Simulation summary

Crystal & Symmetry & System & Theory & Remark & Result & experiment \\
\hline
ZnIn₂Te₄ (zinc indium telluride) & I4̄ & (001) biaxial strain, ε = +1% & PET-OMAD-S (machine-learned potential) & - & energy relative to the unstrained cell 0.857 meV/atom; mean in-plane stress, positive in tension 0.417 GPa & - \\
ordered Cs₀.₅Rb₀.₅Cl & R3̄m & - & PET-MAD-S 1.6 (machine-learned potential) & - & elastic constant C44 12.52 GPa; Poisson's ratio (Hill average) 0.277; longitudinal speed of sound in a polycrystal 2.915 km/s; transverse speed of sound in a polycrystal 1.618 km/s; elastic Debye temperature 157.8 K & - \\
ordered Sn₀.₅Ge₀.₅O₂ & P4̄2₁m & - & HSE06@PBE & - & calculated band gap 2.8 eV & - \\
MgTe & F-43m & - & PET-OMat-S (machine-learned potential) & - & volume 35 Å³/atom & MgTe (P63mc): volume = 33.00 Å³/atom (diffraction) \\
PbTiO₃ (PTO) & R3m & - & PBE0 & doubtful: the step to a band edge, which was taken from another method's bands, may not hold here & calculated band gap 4.1 eV & - \\
Al₂NP & P3m1 & at 1.5 gigapascals & LDA & - & lattice constant a 3.432 Å; lattice constant c 17.07 Å; density 2.830 g/cm³; mean distance to the nearest neighbour 2.020 Å; shortest distance from N to its first shell of neighbours 1.861 Å; longest distance from N to its first shell of neighbours 2.035 Å & - \\
Zr2S2SeTe & - & sheet & PBE & doubtful & ionization energy 5.0 eV & - \\
W3MoSe4Te4 & Pmm2 & - & PBE+D3(BJ) & - & calculated band gap 0.7 eV & - \\